Calculated properties

Q: What does r2SCAN meta-GGA give for IrNiCu (I4mm)?
A: The cell volume per atom is 12.2 Å³/atom.

Q: What does HSE03 give for MnIn2 (P4/mmm)?
A: The calculated band-gap energy is 0.00 eV.

Task: estimate the GW (G0W0@r2SCAN) result for SrSnSb2O8 (C2/m).
Answer: calculated band-gap energy 3.86 eV

Task: estimate the PET-OMat-S+D3(BJ) (machine-learned potential) result for MgZnSeS (Pna21).
Answer: E_form -1.06 eV per atom

Task: estimate the r2SCAN+D3(BJ) result for Hf2TiSeS5 (Cm).
Answer: E_form -1.72 eV per atom

Task: estimate the SCAN+rVV10 result for K2BaSrI6 (R3).
Answer: cell volume per atom 49.1 Å³/atom

Task: estimate the r2SCAN meta-GGA result for Cd5S2Se3 (Imm2).
Answer: calculated smallest valence-to-conduction band gap at the same k-point 1.173 eV

Experiment gives unstrained AgGaO2 (α, R-3m) a band gap of 2.4 eV.
Q: What does evGW@r2SCAN give for α-AgGaO2 (R-3m) (under +4.5% shear between [1-100] and [11-20])?
A: The calculated band-gap energy is 2.29 eV.

Q: What does rVV10+U give for MnGa2S4 (I-4) (under biaxial strain of -3% in the (001) plane)?
A: The net magnetic moment μ is 0.71 μ_B/atom.

Q: What does DFT (PBEsol) give for ZrScAg8 (P4/m)?
A: The lowest optical phonon frequency at Γ (imaginary shown as negative) is 87.07 cm⁻¹.

As measured, Cd0.6Mg0.4Te (alloy, F-43m) has a band gap of 2.35 eV (film, 5 K).
Q: What does HSE06 hybrid DFT give for Cd3Mg2Te5 (Imm2)?
A: The calculated smallest valence-to-conduction band gap at the same k-point is 2.071 eV.

Q: What does r2SCAN meta-GGA give for Cd4HgZnTe6 (P3m1)?
A: The lowest optical phonon frequency at Γ (imaginary shown as negative) is 17.02 cm⁻¹.

Task: estimate the LAK result for LiCa2PSe (P4/mmm) (-4.5% biaxial strain in the (001) plane).
Answer: calculated band-gap energy 2.02 eV

Task: estimate the PET-OMAD-S (machine-learned potential) result for C40 TaGe2 (at 5 GPa) (remark: without LO-TO splitting).
Answer: highest Γ-point phonon frequency 258 cm⁻¹

Task: estimate the rVV10 result for TiWSSe3 (P3m1).
Answer: cell volume per atom 21.3 Å³/atom

Q: What does HSE06 hybrid DFT give for Ba4GeS5 (I4)?
A: The average electron effective mass is 0.47 mₑ.

Task: estimate the MACE-MPA-0 (machine-learned potential) result for Ni2CuAl (Pmmm).
Answer: bulk elastic modulus 160 GPa

Task: estimate the DD-r2SCANH result for BeZnSe2 (Pmc21).
Answer: calculated band-gap energy 3.97 eV

Experiment gives WSe2 (P63/mmc) a hole mobility of 80 cm²/(V s).
Q: What does PBEsol on HSE06 bands with spin–orbit coupling give for 2H-WSe2?
A: The μp normal to the strained plane at 300 K is 326.2 cm² V⁻¹ s⁻¹.

Q: What does r2SCAN meta-GGA give for BaAuZn2 (R3m) (cell parameters taken from BaCuZn2)?
A: The ρ(300 K) is 25.8 uOhm cm.

Q: What does r2SCAN meta-GGA give for Y2Ge2O7 (P21/m)?
A: The static relative permittivity is 10.1.

Task: estimate the DFT (PBEsol) result for Rb2CaCl2Br2 (I4/mmm).
Answer: E_form -2.14 eV per atom

Q: What does SevenNet-0 (machine-learned potential) give for WNbGe2Si2 (Cm)?
A: The bulk elastic modulus is 161 GPa.

Q: What does DFT (PBEsol) give for Zn2Si (Fm-3m) (remark: without LO-TO splitting)?
A: The highest Γ-point phonon frequency is 253 cm⁻¹.